According to PW91, iron (Fm3̄m) (remark: doubtful) has a maximum site-projected spin moment of 0.463 μ_B. In the lab, Fe (γ, Fm-3m) shows an ordered moment of 0.7 μB (for Fe, neutron diffraction). At the PBE level, MoMn₃O₈ (P2/m) (under biaxial strain of +2% in the (001) plane, other dimensions fixed) shows a maximum site-projected spin moment of 2.465 μ_B, a strain energy of 10.57 meV/atom and a mean in-plane stress (negative in compression) of 8.334 GPa. At the PBE+U level, Ca₂FeTl₂O₆ (Cmce) shows a maximum site-projected spin moment of 4.170 μ_B. According to mBJ, rhombohedral bismuth ferrite (R3c) (P = 7.5 GPa) has a maximum site-projected spin moment of 3.989 μ_B. Measurements on BiFeO3 (perovskite, R3c) at ambient pressure find an ordered moment of 3.7 μB (for Fe, neutron diffraction). According to LDA, CdCl2-type cobalt chloride (R3̄m) (under biaxial strain of -2.25% in the (0001) plane) has a maximum site-projected spin moment of 2.397 μ_B. When unstrained CoCl2 (R-3m) is measured, the ordered moment is 3 μB (for Co, neutron diffraction). At the PBE+U level, In6MnSi2O9 (Fm-3m) shows a maximum site-projected spin moment of 3.790 μ_B. According to PBE, Sc2Cr4Si5 (Ibam) has a maximum site-projected spin moment of 0.530 μ_B. According to r2SCAN, Rb3Mg2NiF9 (P63/mmc) has a maximum site-projected spin moment of 1.780 μ_B. According to r2SCAN, NbZrTi2O8 (P-4m2) has a maximum site-projected spin moment of 0.329 μ_B. At the PBE level, Sc4Co7Ge6 (Im-3m) shows a maximum site-projected spin moment of 0.000 μ_B. At the PBE level, VCr₂AlO₆ (R3) (under biaxial strain of +2% in the (0001) plane, other dimensions fixed) (remark: not the ground state) shows a maximum site-projected spin moment of 2.488 μ_B, a strain energy of 12.03 meV/atom and a mean in-plane stress (negative in compression) of 9.483 GPa. At the PBE+U level, Ca₃Fe₂O₅ (Immm) shows a maximum site-projected spin moment of 3.670 μ_B.